## K2NaZnF6, slab model of the (110) surface, thickness ~9 Å, Cl replacing the outermost F atoms
BEEF-vdW results
work function: 6.3 eV

## Zr5S8 (C2/m, no. 12), neutral missing Zr atom (site 3 of 3), zirconium-rich, 26 atoms/cell
DFT (r2SCAN) results
formation energy: 3.3 eV

## Sn7C (P-43m, no. 215)
DFT (LDA) results
remark: doubtful: it includes the strain energy of another functional's geometry
energy of mixing from Sn and C in the Fd-3m structure: 418.5 meV/atom

## Zr2RuZn (P4/mmm, no. 123), (110) facet, 4.6-Å-thick slab
PBEsol+DMFT results
largest lasting moment of a d shell in the paramagnet: 0.050 μB
largest instantaneous moment of a d shell: 1.512 μB
mass enhancement of the quasiparticles: 1.022

## CaZnSn (F-43m), (110) surface, 4.7 Å film
optB88-vdW results
work function: 3.2 eV

## Ti2SnN (P6_3/mmc, no. 194)
DFT (PBEsol) results
remark: without LO-TO splitting
highest zone-center phonon: 595 cm-1

## Co6Cu (C2/m, no. 12), (001) facet, 14.7-Å-thick slab
hybrid DFT (HSE06) results
remark: doubtful: it includes the strain energy of another functional's geometry
surface energy: 2.0 J/m2

## Ni4AuAgIn6 (P2/m), neutral Ag-on-Ni antisite (site 3 of 4), 36-atom cell, from the pure elements
DFT (r2SCAN) results
formation energy: 0.6 eV

## YZn3N3 (P6_3/mmc, no. 194)
PET-OMat-S+D3(BJ) (machine-learned potential) results
formation energy: -0.6 eV/atom

## GaPTe2Se2 (P1, no. 1)
N12-SX results
calculated band gap: 1.7 eV

## CaMgP (I4/mmm, no. 139), Zn at the Mg position, 1 of 10 replaced
HSEsol results
calculated gap between filled and empty levels: 0.056 eV

## WN (Pm-3m), (110) surface, 3.9 Å film
rMS-RPBEl results
density of states within about 0.2 eV of the Fermi level: 0.789 states/eV per atom

## Zn8S3Se2Te3 (Pm, no. 6), Sb at the Se position (site 2 of 2), 1 of 4 replaced
hybrid DFT (HSE06) results
remark: doubtful: it includes the strain energy of another functional's geometry
substitution energy: 2.4 eV

## SrAuP (P-6m2, no. 187), Ba at the Sr position (site 1 of 2), 1 of 12 replaced
r2SCAN-L results
remark: doubtful: it includes the strain energy of another functional's geometry
substitution energy: 0.0 eV

## Sr2TeBr2 (R-3m, no. 166), two-dimensional structure, 3-layer slab
r2SCAN+D3(BJ) results
ionization potential: 6.1 eV

## BaPd4B (Pnma, no. 62), Pt at the Pd position (11-fold site), 1 of 16 replaced
DFT (r2SCAN) results
substitution energy: -0.3 eV

## WPt6Cu5 (Cmmm)
DFT (PBEsol) results
volume: 14 Å³/atom

## Pb5Sn3SeTe7 (R3m)
DFT (r2SCAN) results
lattice constant a: 4.543 Å
lattice constant c: 89.15 Å

## MgBeSn2As4 (I-4, no. 82)
DFT (r2SCAN) results
remark: doubtful
electron effective mass: 0.09 m_e

## YAgAl (P31m, no. 157), Ni at the Ag position (next to 6 Al and 3 Y), 1 of 9 replaced
hybrid DFT (HSE06) results
remark: doubtful: it includes the strain energy of another functional's geometry
substitution energy: -0.8 eV

## FeCo14Ge (P4/mmm, no. 123), neutral missing Co atom (site 1 of 5), pure-element reservoirs, 32-atom supercell
DFT (r2SCAN) results
formation energy: 2.1 eV

## Ti2Nb (I4/mmm, no. 139), (001) facet, 8.7-Å-thick slab
DFT (PBEsol) results
density of states within about 0.2 eV of the Fermi level: 1.802 states/eV per atom

## Ti2Cr2C3 (C2/m, no. 12), (001) facet, 4.8-Å-thick slab
DFT (PBEsol) results
calculated band gap: 0.0 eV

## Ta3Ti2C5 (R-3m, no. 166), Nb at the Ti position, 16.7% Nb substitution
DFT (r2SCAN) results
lattice constant a: 3.131 Å
lattice constant c: 38.23 Å
mean distance from the doped site to its 6 nearest neighbours: 2.220 Å
change in volume per atom: 0.651 %

## Cu2ZnSiO4 (C2/m, no. 12)
r2SCAN+rVV10 results
formation energy: -1.7 eV/atom

## Y3Zn4Ga4 (C2/m, no. 12), neutral interstitial O, pure-element reservoirs, 33-atom supercell
SOGGA results
remark: doubtful: it includes the strain energy of another functional's geometry
formation energy: -3.5 eV

## Zr3C2O (C2/m, no. 12)
DFT (LDA) results
density of states within about 0.4 eV of the Fermi level: 0.270 states/eV per atom

## MnCu4S5 (I-4), (100) surface, 4.0 Å film
DFT (PBEsol) results
density of states within about 0.2 eV of the Fermi level: 0.441 states/eV per atom
spin polarisation near the Fermi level: 23.94 %
largest spin moment on one atom: 1.672 μB

## MgO2 (Pa-3), Mn substituting for Mg, 1 in 16
MS0 results
calculated widest gap near the Fermi level: 2.940 eV
calculated gap between filled and empty levels: 2.940 eV
experimental value: MgO2 (Pa-3): optical gap = 4.41 eV (nanostructure, UV-Vis absorption)

## Zr6Sn2O (P4/mnc, no. 128), Ti at the Zr position (13-fold site), 1 of 24 replaced
DFT (PBEsol) results
density of states within about 0.4 eV of the Fermi level: 0.735 states/eV per atom

## Ga2AlP3 (Cc), (010) surface, 5.8 Å film
vdW-DF-cx results
remark: doubtful: it includes the strain energy of another functional's geometry
surface energy: 1.1 J/m2

## GeSiC (I4_1md, no. 109), (110) facet, 7.1-Å-thick slab
DFT (r2SCAN) results
ionization potential: 5.3 eV